Calculated properties

## GaAlO3 [#148]
RPBE results
remark: doubtful: it includes the strain energy of another functional's geometry
heat of formation: -2.17 eV per atom

## ZnO, (10-10) film, about 14 Å thick, with Ni for the outermost Zn
DFT-PBE results
EA: 5.37 eV

## MgO
DFT-PBE results
lattice parameter along the a axis: 4.256 Å
crystallographic density D_x: 3.473 g/cm³
average nearest-neighbour interatomic distance: 2.128 Å
shortest interatomic distance: 2.128 Å
experiment: a = 4.21 Å (powder, X-ray diffraction), density 3.58 g/cm³ (Irtran 5)

## NbMoAl10 [#148], neutral vacancy on the molybdenum sublattice, 48-atom cell
SCAN results
density of states within about 0.4 eV of the Fermi energy: 0.251 states/eV per atom

## TiTaRu2 [#225]
DFT-PBE results
cell volume per atom: 15.3 Å^3/atom

## Y3ScB8 [#191]
MACE-MPA-0 (machine-learned potential) results
c44: 125.6 GPa
highest zone-center phonon frequency of the computed cell: 697.6 1/cm
E_mix (ref. YB2 and ScB2, both P6/mmm): 27.84 meV atom⁻¹
Poisson's ratio ν_H in the Hill approximation: 0.172
longitudinal wave velocity of the polycrystalline aggregate: 8.587 km s⁻¹
polycrystalline shear wave velocity: 5.407 km s⁻¹

## ordered Cd0.5Zn0.5O [#156], neutral vacancy on the cadmium sublattice, 36-atom cell, from the pure elements
PBE+D3 results
remark: doubtful: it includes the strain energy of another functional's geometry
defect formation energy: 5.14 eV

## r-BN, two-dimensional (2D) nanosheet, 2 layers
vdW-DF2 results
cleaving energy: 0.45 J/m^2

## TaW7N8 [Pm], neutral N vacancy (site 8 of 8), 32-atom cell
DFT-PBEsol results
density of states within about 0.4 eV of the Fermi energy: 0.420 states/eV per atom

## MnFe [P4/mmm], (110) surface, 5.1 Å film
DFT-PBEsol results
remark: doubtful
density of states within about 0.2 eV of the Fermi energy: 2.392 states/eV per atom

## HfZrCoNi3Si4 [#3]
r2SCAN+rVV10 results
total magnetic moment per atom: 0.14 Bohr magnetons per atom

## (110) Ba2AgSb surface [#225], 8.9 Å film
DFT-PBE results
surface energy σ: 0.43 J/m^2

## CuO [#131]
DFT-PBEsol results
cell volume per atom: 10.7 Å^3/atom
experiment: CuO (C2/c): volume 9.85 Å³/atom (diffraction)

## MnTe, slab model of the (110) surface, about 10 Å thick, with Sn for the outermost Mn
DFT-PBEsol results
average nearest-neighbour interatomic distance: 2.770 Å
vertical height h between the lowest and highest atoms: 9.518 Å
minimum distance d_min from a substitution site to any atom in the rest of the slab: 2.974 Å

## (11-20) InAl2P3 surface [#156], 4.0 Å film
DFT-r2SCAN results
EA: 3.59 eV

## GeSb2Te4 [#166], gallium substitutional on germanium, 1 in 4
DFT-PBEsol results
density of states within about 0.4 eV of the Fermi energy: 0.442 states/eV per atom

## CdPb3O4 [#99], two-dimensional (2D) nanosheet, 1 layer
PBE+D3(BJ) results
remark: doubtful
EA: 2.57 eV

## TaRu2Al [P4/mmm]
PET-OMAD-S (machine-learned potential) results
remark: without LO-TO splitting
highest Γ-point phonon frequency: 366 1/cm

## Pt3Zn, slab model of the (111) surface, about 9 Å thick, with Al for the outermost Zn
DFT-PBEsol results
density of states within about 0.2 eV of the Fermi energy: 0.857 states/eV per atom

## RbK2TaO8 [#82]
DFT-PBEsol results
K_0: 34 GPa

## (111) Mg3P2 surface [#224], 10.4 Å film
PBE+D3 results
remark: doubtful: it includes the strain energy of another functional's geometry
surface energy σ: 0.62 J/m^2

## RuAl2 [#139]
TPSS results
remark: doubtful: it includes the strain energy of another functional's geometry
heat of formation: -0.68 eV per atom

## Cr3Mo3Si2 [#155]
MACE-MPA-0 (machine-learned potential) results
E_mix (ref. Cr3Si and Mo3Si, both Pm-3n): 55.28 meV atom⁻¹

## (11-20) Ga2AlPAs2 surface [#156], 6.0 Å film
HSE06@PBE results
computed direct gap E_g,dir: 1.268 eV

## ordered CrMo0.5W0.5N2 [#42]
PET-OMat-S (machine-learned potential) results
heat of formation: -0.43 eV per atom

## GdCl3 [P63/m], (0001) surface, 6.1 Å film
revPBE results
remark: doubtful: it includes the strain energy of another functional's geometry
surface energy σ: 0.22 J/m^2

## (110) ordered Sc0.5In0.5N surface [#123], 11.3 Å film
DFT-HSE06 results
ionisation energy: 4.12 eV

## cotunnite-type BaCl2, tellurium substitutional on chlorine (12-fold site), 12.5% Te
PBE+D3 results
cell spin magnetic moment: 1 Bohr magnetons
largest on-site spin moment: 0.424 Bohr magnetons

## (110) Fe2CoPd surface [#123], 3.9 Å film
DFT (LDA) results
total magnetic moment per atom: 1.99 Bohr magnetons per atom

## HfWZr4Ti2N8 [#139]
DFT-PBEsol results
remark: doubtful: it includes the strain energy of another functional's geometry
E_mix (ref. HfZr2TiN4 and WZr2TiN4, both P4/mmm): -19.29 meV atom⁻¹

## β-Ge3N4 [P63/m]
DFT (LDA) results
computed direct gap E_g,dir: 1.962 eV

## BiInSb2Te6 [#8], two-dimensional (2D) nanosheet, 2 layers
PBE+D3(BJ) results
cleaving energy: 0.48 J/m^2